compound; space group; case; functional; volume [Å³/atom]; lab value
PdAgO2; Pmmm; -; r2SCAN; 14; -
HgTa4C2PS2; P-6m2; -; r2SCAN; 17; -
Sn2ZnCdO6; Pmc21; -; r2SCAN; 12; -
CuGaAl2As2S2; P-4m2; -; r2SCAN; 20; -
ThTeS; P-62m; -; r2SCAN; 26; -
Ti28N33; Fmmm; -; r2SCAN; 10; -
AlBeNd3S7; P63; -; r2SCAN; 22; -
BiRh; P4/nmm; -; optB86b-vdW; 25; BiRh (P63/mmc): volume = 20.55 Å³/atom (diffraction)
Al2Nb3C2; P-6m2; -; r2SCAN; 15; -
cryolite-type ScNa3Cl6; -; -; r²SCAN+rVV10; 23; -
MnN; P63/mmc; -; r2SCAN; 9; -
Nb7Ag2O19; C2; -; r2SCAN; 12; -
MgK2Ge; Cmcm; -; r²SCANh; 35; -
K2NaRuO5; P31; -; r2SCAN; 16; -
AlLaLiPN4; I-4; -; HSE06; 12; -
V7LiO16; Pm; -; r2SCAN; 11; -
calcium iridate (CaIrO3); R-3; treated as non-magnetic; r2SCAN; 13; CaIrO3 (Cmcm): volume = 11.34 Å³/atom (diffraction)
double perovskite MoMgBa2O6; -; -; r2SCAN; 13; -
barium monosulfide (BaS); Cmcm; -; HSE06+D3; 29; BaS (Fm-3m): volume = 32.58 Å³/atom (diffraction)
Zn3Cu2SiS6; C2; -; HSE06; 19; -
CuBO2; Fddd; -; r2SCAN; 15; -
Ta5Tm6C11; R-3m; -; r2SCAN; 13; -
Ag3F4; R-3m; -; r²SCAN+rVV10; 14; -
indium sesquiselenide (In2Se3); I41/amd; -; r²SCAN+rVV10; 27; In2Se3 (R-3m): volume = 27.85 Å³/atom (diffraction)